Within MACE-MPA-0 (machine-learned potential), Si3Sn [P-4m2] is found to have a modulus of rigidity (Hill average) of 31.84 GPa, an E_VRH of 83.55 GPa, a single-crystal elastic constant C11 of 119.9 GPa, a single-crystal elastic constant C12 of 41.74 GPa, a single-crystal elastic constant C13 of 59.28 GPa and a single-crystal elastic constant C33 of 107.0 GPa.

Within PET-OMat-S (machine-learned potential), K2Mg2SbBi [P4mm] is found to have a min. optical phonon freq. at Γ (imag. as negative) of 60.88 cm⁻¹.

In4AlAsSb4 [R-3m] was studied in SCAN, where its D(E) averaged from about 0.2 eV below to about 0.2 eV above E_F equals 0.584 states/eV per atom.

Within PBE, rutile VO₂ [P4₂/mnm] is found to have a lattice parameter along the a axis of 4.587 angstrom, a c lattice constant of 2.844 angstrom, a mass per unit volume of 4.603 g/cm3 and a mean nearest-neighbour distance of 1.926 angstrom. When it is measured, a = 4.53, c = 2.869 Å (VO2 (R), rutile, polycrystal) and the density is 4.65 g/cm³ (tetragonal, theoretical density).

Within rev-vdW-DF2, trigonal Ge₂SbScTe₅ [P3m1] is found to have a V/N of 29 Å^3/atom.

Within PBEsol, cubic perovskite CsCaBr₃ [Pm3̄m] is found to have a min. optical phonon freq. at Γ (imag. as negative) of 29.25 cm⁻¹, an ε_∞ (isotropic average) of 3.144, a n_avg (long-wavelength limit, mean over directions) of 1.773 and a linear birefringence (e-ray index minus o-ray index) of 0.000.

Within MACE-MPA-0 (machine-learned potential), rhombohedral ordered Sn₀.₅Ge₀.₅ [R3̄m] (ε_biax = +3% in the (0001) plane) is found to have a V/N of 30 Å^3/atom.

monoclinic Nb₂W₃C₂N₃ [Pm] was studied in optB86b-vdW, where its D(E) averaged from about 0.2 eV below to about 0.2 eV above E_F equals 0.175 states/eV per atom.

orthorhombic Pd₃Au₂CoSn₂ [Pmm2] was studied in rVV10 (remark: not the ground state), where its D(E) averaged from about 0.2 eV below to about 0.2 eV above E_F equals 0.638 states/eV per atom, its DOS spin polarization near E_F equals -32.25 % and its maximum local spin moment equals 1.328 Bohr magnetons.

Within MACE-MPA-0 (machine-learned potential), CsTe2Se6 [R-3m] (remark: without LO-TO splitting) is found to have a highest phonon wavenumber at q = 0 (without LO–TO splitting) of 194 cm⁻¹.

tetragonal CeB₅C [P4mm] was studied in PBE, where its magnetization M equals 0.0 Bohr magnetons per atom.

Within B3LYP, BiF3 [Fm-3m] (started as P-43m) is found to have a calculated energy band gap of 6.2 eV.

trigonal SnCd₂Se₂Te [P3̄m1] was studied in PBEsol, where its V/N equals 25 Å^3/atom.

Within MACE-MPA-0 (machine-learned potential), orthorhombic TaV₂CN₂ [Amm2] (remark: without LO-TO splitting) is found to have a highest phonon wavenumber at q = 0 (without LO–TO splitting) of 587 cm⁻¹.

Within PBE, rhombohedral BaTiO₃ [R3m] (under biaxial strain of +3% in the (0001) plane, other dimensions fixed) is found to have a strain energy per atom of 18.21 meV per atom and a direction-averaged in-plane stress σ_ip (positive for tension) of 6.861 GPa.

orthorhombic Fe₅Co₂ [Fmmm] was studied in PBEsol, where its DOS spin polarization near E_F equals -14.63 % and its maximum local spin moment equals 2.419 Bohr magnetons.

Within PBEsol, tetragonal ordered Sc₀.₅Al₀.₅N [I4₁/amd] (ε_biax = +0.8% in the (001) plane) is found to have a strain energy per atom of 1.346 meV per atom and a direction-averaged in-plane stress σ_ip (positive for tension) of 3.159 GPa.

monoclinic In₅S₅Cl [P2₁/m] (ε_biax = +1.5% in the (001) plane) was studied in PBE, where its lattice parameter along the a axis equals 9.212 angstrom, its b-axis length equals 4.044 angstrom, its c lattice constant equals 15.09 angstrom, its mass per unit volume equals 4.559 g/cm3, its mean nearest-neighbour distance equals 2.657 angstrom and its d_min(S–first shell) equals 2.541 angstrom. In experiments on In5S5Cl (P21/m), a = 8.927, b = 3.906, c = 14.951 Å (X-ray diffraction, on the paper's own axes).

Within PBEsol, orthorhombic WTiO₄ [Cmmm] (ε_biax = -1.5% in the (100) plane) is found to have a strain perpendicular to the (100) plane of 0.570 %.

tetragonal KCo₄Ge₂ [I4/mcm] was studied in PBE, where its lattice parameter along the a axis equals 7.753 angstrom and its c lattice constant equals 7.176 angstrom.

Within PBE+U, a sheet of NiCl2 (+1.2% biaxial strain in its plane) is found to have a min. optical phonon freq. at Γ (imag. as negative) of 149.8 cm⁻¹.

Within PBEsol, monoclinic Zr₄GeSb₇ [Pm] is found to have a V/N of 23 Å^3/atom.

cubic ZrC was studied in RPBE, where its incompressibility equals 215 GPa. When it is measured, the bulk modulus is 206 GPa (298 K).

hexagonal WV₂ReS₈ [P6̄m2] (shear strain of +3% between the [11̄00] and [0001] directions) was studied in PBE+D3(BJ), where its magnetization M equals 0.1 Bohr magnetons per atom.